Calculated properties

When CoV2O10P2 (P21/c, monoclinic) is calculated with r2SCAN+U, the r2SCAN+U BTE phonon MFP at 50% thermal conductivity accumulation at 300 K is 34.5 nm and the Γ_4ph/Γ_total of heat-carrying phonons at 300 K (r2SCAN+U, BTE) is 7.3 %.
When Cr3P4O14 (P-1, triclinic) is calculated with r2SCAN+U, the formation energy from the elements is -2.4 eV per atom.
When AuGeTe (Pmn21, orthorhombic) is calculated with r2SCAN+rVV10, the Drude plasma frequency for E ∥ a is 5.02 eV, the intraband plasma frequency for b-axis polarisation is 1.40 eV, the intraband plasma frequency for c-axis polarisation is 3.76 eV and the ħω_p (largest principal component) is 5.02 eV.
We ran r2SCAN on Ge3Te4 (Cmmm, orthorhombic) and found that its bulk modulus is 42 GPa.
When Sc5Si4 (P41212, tetragonal) is calculated with r2SCAN, the bulk modulus is 96 GPa.
When ScKS2 (P63/mmc, hexagonal) is calculated with HSE06, the theoretical smallest direct band-gap energy Eg,dir is 3.71 eV.
We ran r2SCAN on Tl5CdY6 (Cmmm, orthorhombic) and found that its bulk modulus is 62 GPa.
We ran r2SCAN+rVV10 on Ba4Bi2O (I4mm) and found that its shear modulus μ is 20 GPa and its Young's modulus is 50 GPa.
We ran r2SCAN on MgCu2GeTeSe3 (Cm, monoclinic) and found that its V/N is 24 A^3/atom.
When SnNi2Mg2 (Immm, orthorhombic) is calculated with r2SCAN+rVV10, the formation energy from the elements is -0.2 eV per atom.
When SiPN3 (P21, monoclinic) is calculated with r2SCAN with independent particles and HSE06's gap, where absorption reaches 1 per μm (remark: by direct transitions alone, 0.12 eV above the indirect gap), the absorption onset (α = 1 μm⁻¹) is 5.90 eV.
We ran r2SCAN on half-Heusler BiPdNd and found that its formation energy from the elements is -1.1 eV per atom.
When ordered MgSe0.2S0.8 (R-3m, rhombohedral) (temperature: 300) is calculated with r2SCAN, the lattice thermal conductivity along [001] at 300 K obtained by solving the BTE with r2SCAN force constants is 4.88 W/m·K.
When Ni2Co3Pr (P6/mmm, hexagonal) is calculated with r2SCAN, the V/N is 14 A^3/atom.
When Ta5S2 (I4/mmm) is calculated with rev-vdW-DF2, the V/N is 17 A^3/atom.
When the (010) face of Au2BaGeSe4 (I222, orthorhombic) is calculated with r2SCAN, the ionization potential is 5.7 eV.
When the (210) surface of Mg2Si2Sb3P (C2) is calculated with r2SCAN, the surface formation energy is 0.6 J m-2.
We ran r2SCAN on Bi2La3Te (Immm, orthorhombic) and found that its theoretical bandgap is 0.0 eV.
When W2ZnCuO8 (P-1, triclinic) is calculated with r2SCAN+U, the theoretical Kane parameter Ep for the transition across the lowest direct bandgap is 0.03 eV, the theoretical optical absorption edge minus bandgap is 0.32 eV, the birefringence at 589 nm is 0.521 and the refractive index n (λ = 589 nm) is 2.70.
We ran r2SCAN on rhombohedral BiFeO3 (R3c) and found that its thermal-conductivity-weighted median phonon mean free path at 300 K from r2SCAN BTE calculations is 35.4 nm and its four-phonon contribution to the total scattering rate of heat-carrying phonons at 300 K (BTE, r2SCAN) is 16.8 %.
When PdSe (P42/mmc, tetragonal) is calculated with r2SCAN, the shear modulus μ is 14 GPa and the Young's modulus is 39 GPa.
We ran r2SCAN on Al2Ru3B2 (Cmmm, orthorhombic) and found that its V/N is 11 A^3/atom.
When ScGdO3 (Pnma, orthorhombic) is calculated with r2SCAN (remark: without LO-TO splitting), the highest-frequency Γ mode without LO–TO splitting is 663 1/cm. In the lab, ScGdO3 (Pnma) shows a highest zone-centre phonon of 669 cm⁻¹ (single crystal, polarized Raman scattering at room temperature).
When CdZn4O5 (Cmc21) is calculated with HISS, the theoretical HISS band gap is 2.97 eV and the theoretical Eg^dir − Eg (HISS) is 0.00 eV.
When AgCd2AlSe4 (I-42m) is calculated with r2SCAN, the bulk modulus is 55 GPa.
When Al2GaP3 (Cc, monoclinic) is calculated with Boltzmann equation in the hybrid HSE06, the lattice thermal conductivity anisotropy κ_max/κ_min at 300 K (HSE06) is 1.18, the lowest principal lattice thermal conductivity κ_lat at T = 300 K with the HSE06 hybrid functional is 36.24 W/m·K, the average frequency-normalised phonon broadening at 300 K at the HSE06 level is 0.4 % and the HSE06-BTE ⟨κl⟩ at 300 K is 39.88 W/m·K.
When InAsS4 (I-4, tetragonal) is calculated with HSEsol, the formation energy from the elements is -0.3 eV per atom.
We ran r2SCAN, for the best-conducting or the mean polarisation on ZrSc2N3 (C2/m, monoclinic) and found that its first plasmon energy Ep (best-conducting or mean polarisation) is 2.03 eV.
When Zr4SiC3 (P63/mmc, hexagonal) is calculated with r2SCAN, the r2SCAN plasma frequency is 4.23 eV, the electrical resistivity of a square nanowire 8 nm wide at 300 K (r2SCAN) is 46.5 uOhm cm, the Ziman resistivity ρe-ph at T = 77 K (r²SCAN) is 4.13 uOhm cm, the Drude relaxation time at 300 K (r2SCAN) is 9.3 fs, the phonon-limited temperature coefficient of resistivity α (300 K) is 0.402 % per K and the resistivity anisotropy ρ_max/ρ_min (r2SCAN) is 1.16.
We ran r2SCANh on Ba2ZnTeO6 (C2/m) and found that its theoretical bandgap is 3.8 eV. As measured, Ba2ZnTeO6 (12-layer polytype, R-3m) has a band gap of 3.52 eV (powder, UV-visible absorption).
When Y2ZrO5 (P21/c) is calculated with r2SCAN, the bulk modulus is 162 GPa.
We ran r2SCAN on BaY2NiO5 (Immm) (remark: without scattering by spins) and found that its r2SCAN phonon thermal conductivity in the a direction at 300 K from Boltzmann transport theory is 4.17 W/m·K, its b-axis κl at T = 300 K obtained by solving the BTE with the r²SCAN functional is 3.44 W/m·K, its lattice thermal conductivity along [001] at 300 K obtained by solving the BTE with r2SCAN force constants is 2.71 W/m·K, its isotopically pure average lattice thermal conductivity at 300 K (r2SCAN, BTE) is 3.45 W/m·K and its maximum over directions of the r2SCAN lattice thermal conductivity (LTC) at 300 K is 4.17 W/m·K.